DFT results

Q: What does HSEsol give for Tl4CdF6 (I4/mmm)?
A: The V/N is 19.7 A^3/atom.

Q: What does PBE give for Li$_2$FeH$_5$ (Cmcm)?
A: The V/N is 6.6 A^3/atom.

Task: estimate the r2SCAN+rVV10 result for TlAl$_3$Te$_5$ (Cmc2$_1$).
Answer: V/N 34.8 A^3/atom

Task: estimate the r2SCAN result for RbPbF$_3$ (R$\bar{3}$).
Answer: V/N 21.1 A^3/atom

Q: What does r2SCAN+U give for Li$_2$CoTeO$_6$ (P1)?
A: The V/N is 10.1 A^3/atom.

Measurements on KErTe2 (R-3m) find a volume of 34.06 Å³/atom (diffraction).
Task: estimate the optB86b-vdW result for KErTe2 (R-3m).
Answer: V/N 34.4 A^3/atom

Q: What does r2SCAN give for TiReB (Cmcm)?
A: The V/N is 11.7 A^3/atom.

Q: What does r2SCAN give for Lu$_6$VSb$_2$ (P$\bar{6}$)?
A: The V/N is 26.0 A^3/atom.

Q: What does r2SCAN+rVV10 give for K2MgSiSe4 (I-42m)?
A: The V/N is 26.0 A^3/atom.

Task: estimate the r2SCAN result for Zr$_2$Ti$_2$Al$_3$ (P6/mmm) (nonmagnetic calculation).
Answer: V/N 18.1 A^3/atom

Task: estimate the r2SCAN+rVV10 result for AcBiFe$_2$O$_6$ (R3).
Answer: V/N 12.4 A^3/atom

Experimentally, CaPtF6 (R-3) has a volume of 14.64 Å³/atom (diffraction).
Q: What does PBE give for CaPtF6 (R-3)?
A: The V/N is 16.4 A^3/atom.

Task: estimate the HSE06 result for KPdRhF$_6$ (Pmmm).
Answer: V/N 15.8 A^3/atom

Q: What does r2SCAN give for Sc16Ge7Si6 (P2/m)?
A: The V/N is 19.9 A^3/atom.

Task: estimate the r2SCAN result for K3Ag2O4 (C2/m).
Answer: V/N 19.7 A^3/atom

When SrTiGeO5 (P21/c) is measured, the volume is 12.75 Å³/atom (diffraction).
Q: What does r2SCAN give for SrTiGeO$_5$ (C2/c)?
A: The V/N is 12.8 A^3/atom.

Q: What does r2SCAN give for CsSr$_2$ReO$_6$ (P2$_1$/m)?
A: The V/N is 15.6 A^3/atom.

As measured, Ag2TiO3 (C2/c) has a volume of 13.18 Å³/atom (diffraction).
Q: What does r2SCAN give for Ag$_2$TiO$_3$ (Fddd)?
A: The V/N is 12.5 A^3/atom.

Measurements on Sr2IrO4 (I41/acd) find a volume of 13.89 Å³/atom (diffraction).
Q: What does r2SCAN give for Sr$_2$IrO$_4$ (Cmce)?
A: The V/N is 13.9 A^3/atom.

Q: What does HSEsol give for RbCuZnS$_2$ (I$\bar{4}$m2)?
A: The V/N is 20.5 A^3/atom.

In the lab, CoP (Pnma) shows a volume of 11.66 Å³/atom (diffraction).
Task: estimate the r2SCAN result for orthorhombic CoP (nonmagnetic calculation).
Answer: V/N 11.2 A^3/atom

Task: estimate the r2SCAN result for Ba$_2$CrPaO$_6$ (Fm$\bar{3}$m).
Answer: V/N 14.6 A^3/atom

Task: estimate the PBE result for Ti$_2$MoIr$_3$Ga$_3$ (P6$_3$/mmc) (nonmagnetic calculation).
Answer: V/N 14.9 A^3/atom

Task: estimate the r2SCAN result for K$_3$FeTe$_2$O$_9$ (P$\bar{1}$).
Answer: V/N 14.6 A^3/atom

Q: What does r2SCAN+U give for La2CoFeO6 (C2/m)?
A: The V/N is 11.9 A^3/atom.

Q: What does r2SCAN+U give for Cs$_4$NiOF$_4$ (P4/nmm)?
A: The V/N is 22.7 A^3/atom.

In experiments on NaCrF4 (P21/c), the volume is 12.66 Å³/atom (diffraction).
Q: What does r2SCAN+U give for NaCrF$_4$ (Fdd2)?
A: The V/N is 12.1 A^3/atom.

Q: What does PBE give for CoNiSi (P$\bar{6}$2m)?
A: The V/N is 10.9 A^3/atom.

Q: What does r2SCAN+U give for LiMoO$_3$ (Cc)?
A: The V/N is 10.2 A^3/atom.

As measured, Li2BeSiO4 (Pc) has a volume of 8.88 Å³/atom (diffraction).
Q: What does PBE give for gamma-Li$_2$BeSiO$_4$?
A: The V/N is 9.3 A^3/atom.

Task: estimate the r2SCAN result for K$_2$MgBeF$_6$ (Fm$\bar{3}$m).
Answer: V/N 11.2 A^3/atom

Task: estimate the r2SCAN+U result for KHg2TiF6 (P-1).
Answer: V/N 19.6 A^3/atom